{"compound": "AsRbTb2Te2", "space_group": "#164", "method": "HSE06", "remark": "4f levels left out", "theoretical smallest direct band-gap energy E_g,dir [eV]": 1.86, "theoretical E_g^SOC [eV]": 0.48}
{"compound": "MgCd2MnTe4", "space_group": "I-4", "method": "HSE06", "theoretical smallest direct band-gap energy E_g,dir [eV]": 2.31}
{"compound": "InMgSbTe", "space_group": "#29", "method": "HSE06", "theoretical smallest direct band-gap energy E_g,dir [eV]": 1.78, "theoretical E_g^SOC [eV]": 1.53}
{"compound": "ordered Zn2BeSn1.25Si1.75N6", "space_group": "#1", "method": "HSE06", "theoretical smallest direct band-gap energy E_g,dir [eV]": 3.65, "theoretical E_g^SOC [eV]": 3.53}
{"compound": "BrI4Pb2Rb", "space_group": "#14", "method": "HSE06", "theoretical smallest direct band-gap energy E_g,dir [eV]": 3.42, "theoretical E_g^SOC [eV]": 2.53}
{"compound": "In2Se7 (indium selenide)", "space_group": "#19", "method": "HSE06", "theoretical smallest direct band-gap energy E_g,dir [eV]": 1.59}
{"compound": "Be4ThN4 (beryllium thorium nitride)", "space_group": "#65", "method": "HSE06", "theoretical smallest direct band-gap energy E_g,dir [eV]": 2.50, "theoretical E_g^SOC [eV]": 2.34}
{"compound": "NaLi3Mg4Sb4O16", "space_group": "C2", "method": "HSE06", "theoretical smallest direct band-gap energy E_g,dir [eV]": 4.04}
{"compound": "CsLa3In2Se6 (cesium lanthanum indium selenide)", "space_group": "#2", "method": "r2SCAN", "theoretical smallest direct band-gap energy E_g,dir [eV]": 2.34}
{"compound": "BaY2S4", "space_group": "Pnma", "method": "HSE06", "theoretical smallest direct band-gap energy E_g,dir [eV]": 2.65, "theoretical E_g^SOC [eV]": 2.64}
{"compound": "half-Heusler IrSbZr", "method": "HSE06", "theoretical smallest direct band-gap energy E_g,dir [eV]": 2.53, "theoretical E_g^SOC [eV]": 1.91, "measured": "smallest direct gap 1.9 eV (powder, diffuse reflectance), optical gap 1.9 eV (diffuse reflectance)"}
{"compound": "Mg4Co2TiO8 (magnesium cobalt titanium oxide)", "space_group": "#139", "method": "HSE06", "theoretical smallest direct band-gap energy E_g,dir [eV]": 4.07}